Calculated properties

When CuI-V is calculated with r2SCAN+D4, the formation energy is -0.16 eV/atom. Experiment gives CuI (marshite, F-43m) a formation enthalpy of -67.8 kJ/mol (298 K).

When K2Pd2In (space group P4/nmm) is calculated with r²SCAN, the formation energy is -0.26 eV/atom.

When Cu4SiS4 (space group P21/c) is calculated with r²SCAN, the formation energy is -0.42 eV/atom.

We ran r2SCAN+rVV10 on InPb3Te4 (space group R-3m, No. 166) and found that its formation energy is -0.44 eV/atom.

We ran r²SCAN on Zr2RuN2 (space group I4/mmm) and found that its formation energy is -1.57 eV/atom.

We ran r²SCAN on In2Ge2O7 (space group Fd-3m) and found that its formation energy is -1.84 eV/atom.

When SnBaS2 (space group P21/c, No. 14) is calculated with r2SCAN+rVV10, the formation energy is -1.49 eV/atom.

When PtGeSe (space group R3, No. 146) is calculated with r2SCAN+rVV10, the formation energy is -0.62 eV/atom.

When RhSi (space group Pnma) is calculated with GGA-PBEsol, the formation energy is -0.89 eV/atom. In the lab, RhSi (P213) shows a formation enthalpy of -122.17 kJ/mol.

When TiKPSe5 (space group C2/m, No. 12) is calculated with r2SCAN+rVV10, the formation energy is -0.89 eV/atom.

We ran HSE on ferroelectric NbLiO3 (space group R3c, No. 161) and found that its formation energy is -2.66 eV/atom. Measurements on it find a formation enthalpy of -1342 kJ/mol, or -2.782 eV/atom (rhombohedral, powder, 298 K, oxide melt solution calorimetry with thermochemical cycle).

When RbTi2(PO4)3 (space group R-3c) is calculated with r²SCAN, the formation energy is -2.79 eV/atom.